Cd1 O4 Rb2 Ti1 (I-4); r2SCAN meta-GGA; compression modulus 47 GPa
Ga1 Hg1 Sb1 Te1 (R3m); GGA-PBEsol (remark: without LO-TO splitting); highest-frequency Γ mode without LO–TO splitting 207 cm⁻¹
Ba3 Gd2 Se6 (I4/mmm); GGA-PBEsol; computed Eg 1.3 eV
TiPdZn6 (C2/m); r2SCAN meta-GGA; near-Fermi-level density of states (DOS, window half-width ≈ 0.2 eV) 0.521 states/eV per atom
zirconium germanate (ZrGeO4) (Pmmm); rigid-ion Morse (force field) (remark: without LO-TO splitting); highest-frequency Γ mode without LO–TO splitting 1043 cm⁻¹ [experiment: ZrGeO4 (I41/a): highest zone-centre phonon 802 cm⁻¹ (powder, Raman spectroscopy)]
ZrMnPt2 (I-4m2), spins up-up-down; GGA-PBEsol; net spin moment 0.3 μB per atom
Cd1 S1 Sn1 (P3m1), ε_biax = +1.2% in the (0001) plane; r2SCAN meta-GGA; strain component in the direction normal to (0001) -1.114 %
tetragonal scheelite bismuth vanadate (I4_1/a), ε_biax = -0.8% in the (001) plane; r2SCAN meta-GGA; mean atomic volume 13 Å3/atom [experiment: unstrained BiVO4 (Pbcn): volume 13.44 Å³/atom (diffraction)]
O8 Sr2 Zr3 (C2/m), under 8 GPa; DFT-LDA; hole effective mass mh* harmonically averaged over directions 1.931 m0
TiMnO4 (P21/c), +1% biaxial strain in the (001) plane; SevenNet-0 (machine-learned potential); mean atomic volume 10 Å3/atom
Ge4 Hf1 Ni4 Zr2 (Immm), -0.5% strain applied along the [100] axis; vdW-DF2; near-Fermi-level density of states (DOS, window half-width ≈ 0.4 eV) 0.445 states/eV per atom
Ga2 In1 Se2 Te1 (P3m1), ε_biax = +2% in the (0001) plane; HSE06+D3; mean atomic volume 29 Å3/atom